Calculated properties

* TaSi5C6 [Pm]: GFN1-xTB (tight binding) lowest Γ-point phonon frequency excluding acoustic modes (imaginary reported as negative) 101.7 cm⁻¹
* GaSe [P-6m2]: PET-OMat-S+D3(BJ) (machine-learned potential) average volume per atom 24.5 Å³/atom; vs experimental value: volume 24.14 Å³/atom (diffraction)